Simulation summary

Formula	Space group	System	Functional	Result	expt.
F₄Lu₂NaO₄Ta	I4̄2m	-	r2SCAN	E_f -3.66 eV/atom	-
NaFe(AsO4)F	C2/c	-	r2SCAN+U	calculated minimum vertical gap between the valence and conduction bands 2.69 eV	-
PbFCl-type dysprosium oxide chloride	-	-	r2SCAN	E_f -3.46 eV/atom	formation enthalpy -978 kJ/mol (298 K)
CdHg₂S₃	C2	-	a fit to the RPA's screening (on r2SCAN's bands)	range-separation parameter μ 1.26 Å⁻¹	-
ClFeLiMoO₄	P2₁/m	-	r2SCAN	cell volume per atom 15.1 A^3/atom	volume 15.05 Å³/atom (diffraction)
Cl₄CsTl₃	Im3̄m	-	r2SCAN+rVV10	E_f -1.47 eV/atom	-
Sr3La2Sb3	P63/mcm	-	PBE	E_f -0.96 eV/atom	-
Bi₂O₂S (bismuth oxysulphide)	Pnma	-	r2SCAN+D4	cell volume per atom 17.7 A^3/atom	-
BeB2C2	P63/mmc	-	r2SCAN	density ρ 2.33 g/cm3; signed distance to the hull of all other phases (positive above) 27 meV per atom; E_coh 6.41 eV/atom	-
alpha-iron trifluoride	-	-	r2SCANh	calculated minimum vertical gap between the valence and conduction bands 4.65 eV; density ρ 3.67 g/cm3	density 3.52 g/cm³ (293 K)
α-tungsten(VI) chloride	-	-	r2SCAN+D4	magnetic moment per atom 0.00 μ_B/atom	-
Gd8MgZn	P4/mmm	-	PBE	maximum magnetic moment on an individual atom 7.25 μB; saturation magnetization 1.16 T; modulus of the electron spin polarization P(EF) 4 %; energetic preference for ferromagnetism over the lowest-lying alternative ordering -22 meV per magnetic atom	-
Bi₂C₄₃O₉	P3	-	r2SCAN+rVV10	cell volume per atom 9.7 A^3/atom	-
HfRu₂Si	Fm3̄m	-	PBE	G-modulus 105 GPa; Young's modulus E 273 GPa	-
Li₂GeO₃ (lithium metagermanate)	Cmc2₁	-	r2SCAN+rVV10	density ρ 3.57 g/cm3; signed distance to the hull of all other phases (positive above) 25 meV per atom; E_coh 4.80 eV/atom	density 3.53 g/cm³ (294 K)
defect chalcopyrite cadmium indium telluride	I4̄	-	r2SCAN	E_f -0.51 eV/atom	-
Eu₆FNSn₂	Fm3̄m	-	r2SCAN	bulk modulus B 48 GPa	-
CoCsTaTe₄	I4̄	-	r2SCAN	magnetic moment per atom 0.00 μ_B/atom	-
NaPrTe2	R-3m	-	PBE	E_f -1.33 eV/atom	-
HfMn₃PdRh₃	R3̄m	-	r2SCAN	cell volume per atom 15.1 A^3/atom	-
KLaTc2O6	Pmma	-	r2SCAN	cell volume per atom 12.4 A^3/atom	-
Cl₃GaSe₆	Cm	-	rev-vdW-DF2	magnetic moment per atom 0.00 μ_B/atom	-
As₂Ir₂U	P4/nmm	-	PBE	cell volume per atom 18.1 A^3/atom	-
Fe₃O₈Zn₃	C2/m	double counting: following, kelvin: 600	PBEsol+DMFT at 600 K	magnetic-ion contribution to the states at the poorer edge of that gap 9 %	-
B₃Re₄V	I4/mcm	-	r2SCAN	density ρ 15.83 g/cm3; signed distance to the hull of all other phases (positive above) 133 meV per atom; E_coh 6.98 eV/atom; density of states at the Fermi energy 0.54 per eV per atom	-
GaOsZr	P6̄2m	-	PBE	magnetic moment per atom 0.00 μ_B/atom	-
C₂CoU	P4/nmm	-	r2SCAN	E_f -0.15 eV/atom	-
RbSc(CN2)2	R-3m	-	HSE06	calculated E_gap 3.41 eV	-
TaV2W2	I4/mmm	-	r2SCAN	E_f -0.04 eV/atom	-
Ba₃Sb₂ (tribarium diantimonide)	P3̄m1	-	r2SCAN	density ρ 4.84 g/cm3; signed distance to the hull of all other phases (positive above) 19 meV per atom; E_coh 3.51 eV/atom	-
AgCl₃Co₂Se	P222₁	-	r2SCAN	maximal altermagnetic spin-splitting energy 0.39 eV; mean altermagnetic band splitting 0.071 eV; E(lowest non-altermagnetic order) − E(lowest altermagnetic order) 5.0 meV per magnetic atom	-
ScNbN2	R-3m	-	r2SCAN	cell volume per atom 10.9 A^3/atom	-